Crystal & Space group & System & measured & Theory & Remark & Result \\
\hline
tetragonal V-Ru-Ga compound VRuGa & I4mm, tetragonal & - & - & r2SCAN+rVV10 & - & density of states within about 0.2 eV of the Fermi level 0.458 states/eV per atom; mean Fermi velocity 3.487 10⁵ m/s; Drude plasma energy (mean over directions) 3.448 eV; Drude plasma energy (in the basal plane) 3.567 eV; Drude plasma energy (along c) 3.196 eV; resistivity times mean free path, ρλ (mean over directions) 16.82 10⁻¹⁶ Ω m² \\
trigonal Ta-W-Ru compound Ta$_{4}$W$_{2}$Ru$_{3}$ & P$\bar{3}$m1, trigonal & - & - & rev-vdW-DF2 & - & density of states within about 0.2 eV of the Fermi level 0.934 states/eV per atom \\
tetragonal yttrium zinc nickel germanide YZnNiGe$_{2}$ & I$\bar{4}$m2, tetragonal & - & - & WC & - & density of states within about 0.2 eV of the Fermi level 0.232 states/eV per atom \\
sudovikovite (PtSe$_{2}$) & - & +1.5% strain along the [11$\bar{2}$0] axis, no transverse cell relaxation & - & vdW-DF2 & - & density of states within about 0.2 eV of the Fermi level 0.099 states/eV per atom; energy relative to the unstrained cell 1.982 meV/atom; uniaxial stress, positive in tension 1.597 GPa \\
trigonal NbSnS$_{2}$Se$_{2}$ & P$\bar{3}$m1, trigonal & - & - & HSE & - & density of states within about 0.2 eV of the Fermi level 0.323 states/eV per atom \\
trigonal gallium tin antimonide GaSnSb & P$\bar{3}$m1, trigonal & - & - & optB86b-vdW & - & density of states within about 0.2 eV of the Fermi level 0.058 states/eV per atom \\
orthorhombic Ni-Pt-Al compound Ni$_{3}$PtAl$_{4}$ & Pmmm, orthorhombic & at the lattice parameters of Ru$_{3}$PtAl$_{4}$ & - & GGA-PBEsol & - & density of states within about 0.2 eV of the Fermi level 0.399 states/eV per atom \\
tetragonal Mg-Y-Ag compound MgY$_{2}$Ag & P4/mmm, tetragonal & - & - & LDA & - & density of states within about 0.2 eV of the Fermi level 0.935 states/eV per atom; mean Fermi velocity 2.680 10⁵ m/s \\
trigonal Nb$_{3}$VSi$_{2}$C$_{2}$ & P3m1, trigonal & - & - & MS-B86bl & - & density of states within about 0.2 eV of the Fermi level 0.366 states/eV per atom \\
tetragonal BaGe$_{3}$Si & I4mm, tetragonal & - & - & r²SCAN & - & density of states within about 0.2 eV of the Fermi level 0.389 states/eV per atom; Drude plasma energy (mean over directions) 6.272 eV; Drude plasma energy (in the basal plane) 7.122 eV; Drude plasma energy (along c) 4.067 eV; resistivity times mean free path, ρλ (mean over directions) 12.61 10⁻¹⁶ Ω m²; resistivity times mean free path, ρλ (in the basal plane) 10.48 10⁻¹⁶ Ω m² \\
tetragonal La-Au-Ga compound La$_{3}$AuGa$_{2}$ & P4/mmm, tetragonal & -2.25% biaxial strain in (001), no Poisson relaxation & - & LDA & - & density of states within about 0.2 eV of the Fermi level 0.777 states/eV per atom; energy relative to the unstrained cell 12.80 meV/atom; mean in-plane stress, positive in tension -3.684 GPa \\
D03 Fe$_{3}$Ga & - & at 6 GPa & Fe3Ga (Fm-3m) at ambient pressure: ordered moment 2.5 μB (for Fe) & rMS-RPBEl & - & density of states within about 0.2 eV of the Fermi level 1.012 states/eV per atom; mean Fermi velocity 2.640 10⁵ m/s; spin polarisation near the Fermi level -54.12 %; largest spin moment on one atom 2.367 μB \\
tetragonal Fe-Ir-Zn compound Fe$_{2}$IrZn & P4/mmm, tetragonal & - & - & LDA & - & density of states within about 0.2 eV of the Fermi level 0.692 states/eV per atom; mean Fermi velocity 3.783 10⁵ m/s; spin polarisation near the Fermi level -26.60 %; largest spin moment on one atom 2.712 μB \\
tetragonal ZrNbCO & P4/mmm, tetragonal & at the lattice parameters of ZrNbCN & - & WC & - & density of states within about 0.2 eV of the Fermi level 0.388 states/eV per atom; mean Fermi velocity 7.480 10⁵ m/s \\
hexagonal Sr-Pt-Tl compound SrPt$_{3}$Tl$_{2}$ & P6/mmm, hexagonal & - & - & HSE & - & density of states within about 0.2 eV of the Fermi level 0.271 states/eV per atom; shear modulus (Hill average) 46.49 GPa; Young's modulus (Hill average) 122.0 GPa; elastic constant C11 160.7 GPa; elastic constant C12 61.32 GPa; elastic constant C13 78.39 GPa \\
TaNi & P4/mmm & on the lattice of TaPd & - & rMS-RPBEl & - & density of states within about 0.2 eV of the Fermi level 0.957 states/eV per atom; mean Fermi velocity 4.108 10⁵ m/s; spin polarisation near the Fermi level -2.34 %; largest spin moment on one atom 0.139 μB \\
Mg2EuAs2 & P-3m1 & -1% biaxial strain in the (0001) plane & - & GGA-PBEsol & - & density of states within about 0.2 eV of the Fermi level 1.068 states/eV per atom; spin polarisation near the Fermi level 98.64 %; largest spin moment on one atom 6.813 μB; energy relative to the unstrained cell 1.800 meV/atom; mean in-plane stress, positive in tension -1.242 GPa \\
tetragonal Pt-Pd compound Pt$_{3}$Pd & I4/mmm, tetragonal & biaxial ε$_{∥}$ = +3%, (001) plane & - & AM05 & - & density of states within about 0.2 eV of the Fermi level 1.708 states/eV per atom; mean Fermi velocity 2.995 10⁵ m/s; mean in-plane stress, positive in tension 4.819 GPa \\
trigonal In-Au-Zn-Al compound InAu$_{2}$ZnAl & P3m1, trigonal & - & - & HSE & - & density of states within about 0.2 eV of the Fermi level 0.221 states/eV per atom \\
YNiZnSi2 & I-4m2 & - & - & mBEEF & - & density of states within about 0.2 eV of the Fermi level 0.220 states/eV per atom \\
monoclinic Y$_{4}$SbP$_{2}$Se & P2/m, monoclinic & at the lattice parameters of Y$_{4}$AsP$_{2}$Se & - & AM05 & - & density of states within about 0.2 eV of the Fermi level 0.240 states/eV per atom \\
tetragonal Cd-Nb-Pt compound CdNbPt$_{2}$ & P4/mmm, tetragonal & - & - & M06-SX & - & density of states within about 0.2 eV of the Fermi level 0.238 states/eV per atom; mean Fermi velocity 10.39 10⁵ m/s \\
trigonal Co-Ni-Cu-Al compound CoNiCuAl$_{3}$ & P3m1, trigonal & biaxial ε$_{∥}$ = +0.8%, (11$\bar{2}$0) plane & - & HSE & - & density of states within about 0.2 eV of the Fermi level 0.269 states/eV per atom \\
MgRh2CuB & P4/mmm & - & - & r²SCAN & doubtful & density of states within about 0.2 eV of the Fermi level 0.095 states/eV per atom \\